{"formula": "Ba2Sr2MoRuO8", "sg": "Amm2", "case": "+2% biaxial strain in the (001) plane", "xc": "HSE06", "theoretical band gap [eV]": 0.9}
{"formula": "VTaCSi", "sg": "R3m", "case": "uniaxial strain ∥ [0001]: +2%, transverse dimensions constant", "xc": "LDA", "theoretical band gap [eV]": 0.0}
{"formula": "Rb3Au3Sb2", "sg": "R-3m", "xc": "PBE", "theoretical band gap [eV]": 1.2}
{"formula": "β-mercuric sulfide", "xc": "r²SCAN0", "theoretical band gap [eV]": 1.2, "expt.": "HgS (F-43m): optical gap 0.54 eV (film, absorption edge from transmission and reflection)"}